First-principles data

- trigonal Hf₂ZrSSe₅ (P3m1): r2SCAN+rVV10 electron effective mass 0.61 m_e
- YRhPb (P4/nmm): HSE03 mean density of states in a window of roughly ±0.4 eV centred on E_F 0.499 states/eV per atom
- TaNb3AsBi3 (Pmm2): rev-vdW-DF2 (remark: doubtful: it includes the strain energy of another functional's geometry) E_form 0.26 eV per atom
- monoclinic MoCa₂O₅ (C2): PBEsol Debye temperature from elastic wave velocities 395.3 K
- rhombohedral CuSiAsS (R3m): PBEsol Hill-averaged shear modulus G_H 42.54 GPa, Hill Young's modulus E_H 109.7 GPa, elastic stiffness c11 153.2 GPa, elastic stiffness c12 63.58 GPa, elastic stiffness c13 44.38 GPa, elastic stiffness c33 168.0 GPa
- orthorhombic zinc metavanadate (Amm2): r2SCAN+D3(BJ)-ATM average volume per atom 14.7 Å^3/atom; vs experiment: ZnV2O6 (C2): volume 11.07 Å³/atom (diffraction)
- Ni2GaSi (P4/mmm): r²SCAN E_form -0.37 eV per atom
- orthorhombic AlGaIn₂Sb₄ (Pmm2): HSE06 calculated energy gap 0.75 eV
- Pt2Mo-type Ni₂V, -1.6% biaxial strain in the (001) plane: r²SCAN mean density of states in a window of roughly ±0.2 eV centred on E_F 0.768 states/eV per atom, average electron speed at the Fermi level 3.790 10⁵ m/s, elastic strain energy 8.170 meV atom⁻¹, half-trace of the in-plane stress tensor (compression negative) -7.616 GPa
- rhombohedral Zn₂SeTe (R3m): r2SCAN0 calculated energy gap 2.49 eV; vs experiment: ZnSe0.5Te0.5 (alloy, F-43m): band gap 2.3 eV
- trigonal GaInSSe (P3m1): CAM-B3LYP calculated min. direct gap 3.852 eV
- monoclinic Be₃Hg₂MgS₆ (Cm): PBEsol+D3(BJ) calculated energy gap 1.55 eV
- tetragonal CuLa₂LiO₂S₂ (P4̄m2), +0.8% biaxial strain in the (100) plane: r²SCAN length of lattice vector c 8.629 Å, D_calc 5.329 g/cm³, average distance from each atom to its closest neighbor 2.383 Å, shortest O–X distance (X in the first shell) 2.358 Å, largest O–ligand distance in the first coordination shell 2.374 Å, relative change in the (100) interplanar spacing -0.426 %
- hexagonal NiNbSi (P6₃mc): SOGGA mean density of states in a window of roughly ±0.2 eV centred on E_F 0.590 states/eV per atom
- tetragonal Cd₂AsI (I4̄2d): HSE06 D_calc 5.144 g/cm³, average distance from each atom to its closest neighbor 2.707 Å, lattice constant a 6.513 Å, length of lattice vector c 12.98 Å, average distance from the I site to its 4 nearest neighbors 3.123 Å
- tetragonal TlRb₂PO₄ (I4̄2m): PBEsol (remark: without LO-TO splitting) maximum zone-center phonon frequency (no LO-TO splitting) 951 cm⁻¹
- CuAu-ordered GaInP₂ (P4̄m2), +1% uniaxial strain along [001], other dimensions held: r²SCAN average distance from each atom to its closest neighbor 2.433 Å, shortest Ga–X distance (X in the first shell) 2.397 Å, largest Ga–ligand distance in the first coordination shell 2.397 Å
- tetragonal IrPtLaP₂ (I4̄m2): PBEsol ρλ perpendicular to the c-axis 13.45 10⁻¹⁶ Ω m², c-axis resistivity scaling figure of merit (ρ_0λ) 19.10 10⁻¹⁶ Ω m², ν_H 0.393
- tetragonal Cu₄FeS₄ (I4̄2m): r²SCAN (remark: without LO-TO splitting) maximum zone-center phonon frequency (no LO-TO splitting) 371 cm⁻¹
- tetragonal SnCuPdAu (I4̄m2): PBEsol Debye temperature from elastic wave velocities 189.7 K
- tetragonal GaMnNb (I4mm): PBEsol elastic stiffness c12 122.4 GPa, elastic stiffness c13 158.7 GPa, elastic stiffness c33 231.0 GPa, elastic stiffness c44 41.04 GPa, maximum site-projected spin moment 0.189 μ_B, ν_H 0.369
- orthorhombic Ti₂Si₃C₅ (Imm2): PBEsol (remark: without LO-TO splitting) maximum zone-center phonon frequency (no LO-TO splitting) 810 cm⁻¹
- Rh2CuSi (Immm): optPBE-vdW calculated energy gap 0.00 eV
- rhombohedral Ge₇Si₃ (R3m), +0.8% biaxial strain in the (11-20) plane: PBEsol (remark: without LO-TO splitting) maximum zone-center phonon frequency (no LO-TO splitting) 455 cm⁻¹
- tetragonal Zn₂HgMgSe₄ (P4̄m2): r²SCAN electron effective mass 0.12 m_e
- SbNS2F6 (C2/m), at 1 GPa: PET-OMat-S+D3(BJ) (machine-learned potential) lowest zone-center optical phonon frequency (negative if imaginary) 48.43 cm⁻¹
- BaCd5 (P6/mmm), on the lattice of BaAg5: HSEsol+SOC (remark: doubtful) mean density of states in a window of roughly ±0.2 eV centred on E_F 0.339 states/eV per atom
- cubic PdCuSc₂ (Fm3̄m), on the lattice of Sc2PtPd: PET-MAD-S 1.6 (machine-learned potential) (remark: without LO-TO splitting) maximum zone-center phonon frequency (no LO-TO splitting) 232 cm⁻¹
- RbIrS2 (P-3m1), on the lattice of KIrS2: r²SCAN average distance from each atom to its closest neighbor 2.592 Å, average distance from the Rb site to its 14 nearest neighbors 3.432 Å
- HgCdSSe (P63mc): AM05 average volume per atom 27.1 Å^3/atom
- cubic calcium metagermanate perovskite: AFQMC crystal binding energy relative to isolated atoms 5.293 eV per atom
- paraelectric barium monoaluminate, +1.5% uniaxial strain along [1-100]: r2SCAN+rVV10 average volume per atom 14.8 Å^3/atom; vs experiment: unstrained BaAl2O4 (P6322): volume 14.88 Å³/atom (diffraction)